Simulation summary

When HfMn2 (Fd-3m) is calculated with PBE, the energy of formation is -0.23 eV/atom. As measured, HfMn2 (P63/mmc) has a formation enthalpy of -60.9 kJ/mol (powder, high-temperature direct synthesis calorimetry).

We ran PBEsol on KBe2(BO3)F2 (R32) and found that its net moment is 0.00 μB/atom.

When Al2(HPO4)(H2PO4)(PO4) (P1) is calculated with r2SCAN, the energy of formation is -2.35 eV/atom.

We ran r2SCAN linear response, Monte Carlo on LiMnAuAl (F-43m) (transition: Curie) and found that its Curie temperature by linear response is 989 K.

We ran HSE06 on Rb2NaMoF6 (Fm-3m) and found that its calculated band gap is 4.51 eV.

We ran r2SCAN on Na4CuO4 (P-1) and found that its largest atomic moment is 1.04 μB, its magnetisation is 0.00 T and its lead of parallel spins over the best other order is -9 meV per magnetic atom.

We ran r2SCAN on BaAg3(PO4)2 (C2/m) and found that its density is 5.68 g/cm³, its energy above competing phases is 44 meV/atom and its cohesive energy is 4.72 eV/atom.

When Ca5Fe3O12 (P-1) is calculated with r2SCAN+U, the energy of formation is -2.27 eV/atom.